Computed values

- trigonal InWO (space group P-3): r2SCAN computed band gap 0.00 eV
- trigonal Sc3TiMnP5 (space group P-3m1): r2SCAN+rVV10 computed band gap 0.00 eV
- monoclinic ZrSn2O6 (space group P2_1/c): r2SCAN+rVV10 computed band gap 1.88 eV
- orthorhombic LaTcO2N (space group Pna2_1): HSE06 computed band gap 1.60 eV
- LaMgGaTe4 (space group I-4): DD-r2SCANH with spin-orbit coupling computed band gap 1.28 eV
- monoclinic Ba4Mn2TaSbO11F (space group Cm): HSE06 computed band gap 1.46 eV
- triclinic Be2B6O11 (space group P1): r2SCAN computed band gap 7.45 eV
- trigonal YCuTeS (space group P3m1): HSE06 computed band gap 1.67 eV
- orthorhombic W4MnSi2 (space group Cmme): r2SCAN computed band gap 0.00 eV
- orthorhombic ordered Ta0.5Nb1.5N3 (space group Pmc2_1): r2SCAN computed band gap 0.00 eV
- CsLi3Ge4 (space group P-43m): r2SCAN computed band gap 1.70 eV
- ScSn2SbS6 (space group Pc): HSE06+D3 computed band gap 1.49 eV
- orthorhombic Ru5PdGa6 (space group Immm): r2SCAN computed band gap 0.00 eV
- rhombohedral Gd16O21 (space group R3): r2SCAN computed band gap 0.81 eV
- monoclinic SrGa4O7 (space group C2/c): r2SCAN computed band gap 3.21 eV
- rhombohedral Ba3Y2P4 (space group R32): r2SCAN computed band gap 0.17 eV
- rhombohedral Ni3S2 (space group R32): r2SCAN computed band gap 0.00 eV [observed: band gap 0 eV (a metal, no gap)]
- Ge2SiS6 (space group Pna21): r2SCAN+rVV10 computed band gap 2.74 eV
- monoclinic Au2RuMoO6 (space group C2): r2SCAN computed band gap 0.21 eV
- orthorhombic K2CuCo2(SH)S3 (space group Aem2): HSE06 computed band gap 2.30 eV
- orthorhombic Cu3Te4Cl4 (space group Cmce): r2SCAN+rVV10 computed band gap 0.28 eV
- tetragonal Cu2SiO4 (space group I4_1/a): HSE06 computed band gap 3.58 eV
- LiScRhBi (space group F-43m): HSE06 computed band gap 0.56 eV
- hexagonal ScW2Re2C4 (space group P6_3mc): r2SCAN computed band gap 0.00 eV